DFT results

| Formula | Space group | System | Functional | Calculated Eg (direct) [eV] | expt. |
|---|---|---|---|---|---|
| BN | P-6m2 | +2% biaxial strain in the (0001) plane, other dimensions held | r2SCAN+rVV10 | 4.912 | BN (hexagonal (layered), P63/mmc): smallest direct gap = 6.42 eV (film, 300 K, photocurrent excitation spectroscopy) |
| Y2GeSnO7 | Cm | -1.5% biaxial strain in the (010) plane | LAK | 4.142 | - |
| InS | - | two-dimensional (2D) nanosheet, -0.8% uniaxial strain in its plane, at right angles to a shortest lattice vector | HSE06 | 2.720 | - |
| Bi₅SbTe₉ | - | two-dimensional (2D) nanosheet, +0.5% biaxial strain in its plane | HSEsol | 1.524 | - |
| rutile HfO2 | P42/mnm | - | r2SCAN | 4.532 | HfO2 (monoclinic, P21/c): smallest direct gap = 5.61 eV (powder, 300 K, diffuse reflectance) |
| Al₂AsO₈P | P222 | -2.4% biaxial strain in the (100) plane, other dimensions held | PBE0@PBE | 6.414 | - |
| Ba2PbGeF12 | C2/m | - | HSE06@PBE | 5.661 | - |
| Al₂GeO₇Si | Cm | -2.25% biaxial strain in the (001) plane, other dimensions held | HSE06@PBE | 5.891 | - |